First-principles data

| Compound | Space group | System | experiment | Functional | Remark | Result |
|---|---|---|---|---|---|---|
| α-Sn | Fd-3m, no. 227 | - | volume = 34.19 Å³/atom (diffraction) | RPBE | - | average volume per atom 38.0 Å³/atom |
| KBe2BO3F2 | R32, no. 155 | B-site Si, 1 in every 4 substituted | - | DFT (r2SCAN) | - | calculated energy of the lowest unoccupied state relative to the highest occupied state 2.531 eV |
| (010) In2AlAsSb2 surface | Imm2, no. 44 | slab thickness = 6.6 Å | - | DFT (r2SCAN) | - | ionisation energy 4.96 eV |
| CuRh2Se4 | I41/amd | neutral Cu vacancy, 28-atom cell | - | DFT (r2SCAN) | - | density of states within about 0.4 eV of the Fermi energy 0.514 states/eV per atom |
| (001) AlTaO4 surface | C2/m, no. 12 | slab thickness = 12.3 Å | - | DFT (PBE) | - | electron affinity (EA) 2.90 eV |
| AlCl3 | - | Al-site Ge in a sheet, with 25% germanium | - | DFT (PBE) | - | ionisation energy 6.31 eV |
| Ga2TeSe | R3m | sheet, 3 layers | - | PBE+D3(BJ) | doubtful | ionisation energy 4.51 eV |
| 1T-HfS2 | - | two-dimensional crystal, 2 ML | bulk HfS2 (P-3m1): band gap = 1.9 eV | hybrid DFT (HSE06) | - | calculated band gap 1.94 eV |